According to HSE06 hybrid DFT, NaAgBaCrV2O8 [P3m1] has a net magnetic moment μ of 0.29 μB per atom.
According to PET-OMat-S (machine-learned potential), PbGe14Si [P3m1, #156] (remark: without LO-TO splitting) has an ω_max(Γ) of 366 1/cm.
According to DFT-LDA, Ag3AuIn8 [I4/m, #87] (remark: doubtful: it includes the strain energy of another functional's geometry) has a ΔEf of -0.08 eV atom⁻¹.
According to r2SCAN meta-GGA, Mg2PbZnTe4 [Pm, #6] (ε_[100] = +0.5%, uniaxial) has a first-shell Mg bond distance (max.) of 2.954 Å and a ⟨ε⊥⟩ of -0.115 %.
According to HSEsol, full-Heusler Co2FeIn has a mean atomic volume of 13.6 Å3/atom. When it is measured, the volume is 11.67 Å³/atom (diffraction).
According to HSE06 hybrid DFT, Cd4SSe2Te [P-4m2, #115] (ε_[001] = +1%, uniaxial) has a calculated minimum vertical band gap of 1.321 eV, an energy difference ΔE with respect to the unstrained lattice of 0.186 meV/atom and a longitudinal stress in uniaxial tension (+) or compression (−) of 0.260 GPa.
At the r2SCAN meta-GGA level, ordered Ga0.2Al0.8N [Imm2, #44] shows a ΔEf of -1.47 eV atom⁻¹.
At the HSE06 hybrid DFT level, Ti8Co7Ir [I4/mmm, #139] (pressurized to 4 GPa) shows a net magnetic moment μ of 0.44 μB per atom.
At the DFT-LDA level, K3NaAg2SbBi [Imm2, #44] (remark: doubtful: it includes the strain energy of another functional's geometry) shows a ΔEf of -0.30 eV atom⁻¹.
According to DFT (PBEsol), FePd3B4 [Pmm2] has a mean atomic volume of 9.5 Å3/atom.
At the r2SCAN meta-GGA level, Ba2Hf2ZrO8 [C2/m, #12] shows an electron effective mass of 1.39 m₀.
According to r2SCAN meta-GGA, Ti2Mn2Co2GaAl [P-4m2, #115] (remark: doubtful) has a longitudinal sound velocity vl (polycrystalline) of 5.565 km/s, a S-wave velocity of the polycrystalline material of 2.953 km/s and an elastic Debye temperature θD of 412.2 K.